Calculated properties

compound  space group  case  functional  result  lab value
full-Heusler SnPd2Sc  -  -  DFT (PBEsol)  cell parameter a 6.495 angstrom; D_calc 9.128 g/cm^3; average nearest-neighbour interatomic distance 2.812 angstrom  a = 6.503 Å (diffraction)
ordered Mg0.75Zn0.25O  I4/mmm  -  DFT (PBEsol)  cell parameter a 4.226 angstrom; unit-cell edge length c 8.466 angstrom; D_calc 4.444 g/cm^3; average nearest-neighbour interatomic distance 2.101 angstrom; shortest O nearest-neighbour distance 2.082 angstrom; d_max from O to its first coordination shell 2.151 angstrom  -
beta-cristobalite silicon dioxide  I-42d  at 4 GPa  DFT (PBEsol)  cell parameter a 4.639 angstrom; unit-cell edge length c 7.295 angstrom; D_calc 2.542 g/cm^3; average nearest-neighbour interatomic distance 1.620 angstrom; shortest Si nearest-neighbour distance 1.620 angstrom; d_max from Si to its first coordination shell 1.620 angstrom  SiO2 (α tridymite, C2/c) at ambient pressure: density = 2.27 g/cm³; SiO2 (β-cristobalite, I-42d) at ambient pressure: a = 5.07, c = 7.17 Å
B1 lithium bromide  -  at 10 GPa  DFT (PBEsol)  cell parameter a 5.036 angstrom; D_calc 4.516 g/cm^3; average nearest-neighbour interatomic distance 2.518 angstrom; shortest Li nearest-neighbour distance 2.518 angstrom; d_max from Li to its first coordination shell 2.518 angstrom; relative volume change -19.33 %  LiBr (Fm-3m) at ambient pressure: a = 5.49 Å (298 K), density = 3.464 g/cm³ (298 K, given as specific gravity)
Al2NiRu  Fm-3m  -  DFT (PBEsol)  cell parameter a 5.841 angstrom; D_calc 7.123 g/cm^3; average nearest-neighbour interatomic distance 2.529 angstrom  -
K2NiF4-type barium orthostannate  -  uniaxial strain ∥ [001]: +0.8%  DFT (PBEsol)  cell parameter a 4.144 angstrom; unit-cell edge length c 13.27 angstrom; D_calc 6.668 g/cm^3; average nearest-neighbour interatomic distance 2.229 angstrom; shortest Sn nearest-neighbour distance 2.072 angstrom; d_max from Sn to its first coordination shell 2.081 angstrom  Ba2SnO4 (I4/mmm): density = 6.4 g/cm³ (nanostructure, experimental, nanocrystalline powder, hydrostatic in toluene); unstrained Ba2SnO4 (K2MgF4 type, I4/mmm): a = 4.14, c = 13.295 Å
anti-CdI2-type dititanium oxide  -  -  DFT (PBEsol)  cell parameter a 2.953 angstrom; unit-cell edge length c 4.723 angstrom; D_calc 5.201 g/cm^3; average nearest-neighbour interatomic distance 2.108 angstrom  a = 2.959 Å (anti-CdI2 type, 298 K), density = 5 g/cm³ (hexagonal, X-ray density)
calcium cyanamide  R-3m  -  DFT (PBEsol)  cell parameter a 3.653 angstrom; unit-cell edge length c 14.78 angstrom; D_calc 2.336 g/cm^3; average nearest-neighbour interatomic distance 1.536 angstrom; shortest Ca nearest-neighbour distance 2.441 angstrom; d_max from Ca to its first coordination shell 2.441 angstrom  a = 3.67, c = 14.85 Å (CsCl2I type), density = 2.29 g/cm³ (trigonal, 293 K)
α-tin  Fd-3m  -  r2SCAN meta-GGA  cell parameter a 6.568 angstrom; D_calc 5.566 g/cm^3; average nearest-neighbour interatomic distance 2.844 angstrom; minimum distance from Sn to any other atom 2.844 angstrom  a = 6.491 Å (α, diamond, 298 K), density = 5.75 g/cm³ (grey, diamond, 298 K)
zinc-blende BeSe  F-43m  -  DFT (PBEsol)  cell parameter a 5.135 angstrom; D_calc 4.317 g/cm^3; average nearest-neighbour interatomic distance 2.223 angstrom; average nearest-neighbor distance around Se (CN = 4) 2.223 angstrom  a = 5.14 Å (cF8), density = 4.315 g/cm³ (sphalerite)
AlBPSb  P3m1  +0.8% uniaxial strain along [0001]  DFT (PBEsol)  cell parameter a 3.744 angstrom; unit-cell edge length c 6.385 angstrom; D_calc 4.081 g/cm^3; average nearest-neighbour interatomic distance 2.158 angstrom; shortest B nearest-neighbour distance 1.994 angstrom; d_max from B to its first coordination shell 1.994 angstrom  -
villiaumite (sodium fluoride)  -  -  DFT (PBEsol)  cell parameter a 4.628 angstrom; D_calc 2.813 g/cm^3; average nearest-neighbour interatomic distance 2.314 angstrom; average nearest-neighbor distance around Na (CN = 6) 2.314 angstrom  a = 4.62 Å (cubic), density = 2.77 g/cm³